First-principles data

Ta2Mo2TiC5 [I4/mmm] by SevenNet-l3i5 (machine-learned potential) (remark: without LO-TO splitting) => maximum zone-center phonon frequency (no LO-TO splitting) 714 cm⁻¹
CuAl [#187] by PET-OMat-S (machine-learned potential) (remark: without LO-TO splitting) => maximum zone-center phonon frequency (no LO-TO splitting) 305 cm⁻¹
ScGa3C3 [#194] by PET-OMat-S (machine-learned potential) (remark: without LO-TO splitting) => maximum zone-center phonon frequency (no LO-TO splitting) 658 cm⁻¹
Ga8Te2Se5S [Pm] by MACE-MPA-0+D3(BJ) (machine-learned potential) (remark: without LO-TO splitting) => maximum zone-center phonon frequency (no LO-TO splitting) 291 cm⁻¹
α-Ga2O3 [#167] by GGA-PBEsol (remark: without LO-TO splitting) => maximum zone-center phonon frequency (no LO-TO splitting) 669 cm⁻¹ [experimental value: Ga2O3 (corundum, R-3c): highest zone-centre phonon = 686.7 cm⁻¹ (film, Raman scattering)]
Ga2AlN2As [#156] by PET-OMat-S (machine-learned potential) (remark: without LO-TO splitting) => maximum zone-center phonon frequency (no LO-TO splitting) 686 cm⁻¹
C11b NbSi2 [I4/mmm] by GGA-PBE (remark: without LO-TO splitting) => maximum zone-center phonon frequency (no LO-TO splitting) 328 cm⁻¹
NaMgHBr2 [#10] by SevenNet-0+D3(BJ) (machine-learned potential) (remark: without LO-TO splitting) => maximum zone-center phonon frequency (no LO-TO splitting) 1848 cm⁻¹
NbSe2, two-dimensional (2D) nanosheet, +1.2% biaxial strain in its plane by GGA-PBE (remark: without LO-TO splitting) => maximum zone-center phonon frequency (no LO-TO splitting) 277 cm⁻¹
YbNb2O6 [#123] by MACE-MPA-0 (machine-learned potential) (remark: without LO-TO splitting) => maximum zone-center phonon frequency (no LO-TO splitting) 825 cm⁻¹
ZrTiSe4, two-dimensional (2D) nanosheet, -1.6% biaxial strain in its plane by GFN1-xTB (tight binding) (remark: without LO-TO splitting) => maximum zone-center phonon frequency (no LO-TO splitting) 252 cm⁻¹
MgZn3O4 [P-4m2] by rigid-ion Morse (force field) (remark: without LO-TO splitting) => maximum zone-center phonon frequency (no LO-TO splitting) 675 cm⁻¹
MgGeN2 [#156] by GGA-PBEsol (remark: without LO-TO splitting) => maximum zone-center phonon frequency (no LO-TO splitting) 817 cm⁻¹
clausthalite (PbSe), +1.6% biaxial strain in the (001) plane by GGA-PBE (remark: without LO-TO splitting) => maximum zone-center phonon frequency (no LO-TO splitting) 35 cm⁻¹ [experimental value: unstrained PbSe (Fm-3m): zone-centre TO phonon = 44 cm⁻¹ (300 K)]
rocksalt NbN by GGA-PBE (remark: without LO-TO splitting) => maximum zone-center phonon frequency (no LO-TO splitting) 375 cm⁻¹
GeSi7 [#25], +1.5% shear strain between [100] and [010] by PET-OMAD-S (machine-learned potential) (remark: without LO-TO splitting) => maximum zone-center phonon frequency (no LO-TO splitting) 498 cm⁻¹